wurtzite ZnTe
functional: WC
calculated direct band gap: 1.279 eV
experiment: ZnTe (P63mc): band gap 2.3 eV (nanostructure, micro-photoluminescence of single nanowires at room temperature)

MgCd2Te3 (space group P3m1)
functional: DFT-PBEsol
cell volume per atom: 33.9 Å³/atom